Simulation summary

formula, symmetry, system, functional, remark, result, observed
c-BP, -, -, HSE06, -, calculated band gap 2.16 eV, band gap 2.0 eV (zinc blende)
MgCuP, P63/mmc, -, PET-OMat-S (machine-learned potential), -, lowest optical phonon at the zone centre (negative if imaginary) 71.24 cm⁻¹, -
zinc-blende ZnS, F-43m, -, GGA-PBEsol, -, shear modulus (Hill average) 34.55 GPa; Young's modulus (Hill average) 90.60 GPa; elastic constant C11 107.9 GPa; elastic constant C12 66.09 GPa; elastic constant C44 48.40 GPa, "shear modulus 33 GPa (cubic, polycrystal, 293 K, isotropic average from single-crystal data), Young's modulus 74.5 GPa (zinc blende), C11 102 GPa (sphalerite, single crystal, 298 K), C12 65.3 GPa (zincblende, 300 K), C44 46.1 GPa (cubic, 293 K)"
CsCl-type MgPd, -, "(001) biaxial strain, ε = +2%", r²SCAN, -, "resistivity times mean free path, ρλ (along c) 15.46 10⁻¹⁶ Ω m²; mean in-plane stress, positive in tension 0.325 GPa", -
cristobalite-like BPO4, -, -, GGA-PBEsol, doubtful, hole mass (harmonic mean over directions) 3.662 m_e, -
AuAg2Cd, P-3m1, -, GGA-PBEsol, -, energy of formation -0.04 eV/atom, -
CaScSiH, P-6m2, -, GGA-PBEsol, -, lowest optical phonon at the zone centre (negative if imaginary) 114.9 cm⁻¹, -
AlN, -, -, GGA-PBEsol, -, hole mass (harmonic mean over directions) 0.679 m_e; shear modulus (Hill average) 119.8 GPa; Young's modulus (Hill average) 300.1 GPa; elastic constant C11 381.4 GPa; elastic constant C12 137.6 GPa; elastic constant C13 107.4 GPa, "shear modulus 130 GPa (polycrystal, ultrasonic), Young's modulus 320 GPa (ceramic), C11 410.5 GPa (single crystal, ultrasonic pulse-echo), C12 149 GPa (wurtzite, 298 K), C13 98.9 GPa (single crystal, 300 K)"